Q: What does MS2 give for Ru3Ir (Pmm2)?
A: The average volume per atom is 13.6 Å³ per atom.

Q: What does PET-MAD-S 1.6 (machine-learned potential) give for GaHgAsS (R3m, no. 160)?
A: The bulk modulus B_0 is 59 GPa.

Task: estimate the r²SCAN result for PtNiNb (C2/c, no. 15) (+4.5% biaxial strain in the (001) plane).
Answer: average volume per atom 15.2 Å³ per atom

Task: estimate the PET-OMAD-S+D3(BJ) (machine-learned potential) result for Bi2Te3 (Cm).
Answer: average volume per atom 32.0 Å³ per atom
Experimentally, Bi2Te3 (R-3m) has a volume of 33.95 Å³/atom (diffraction).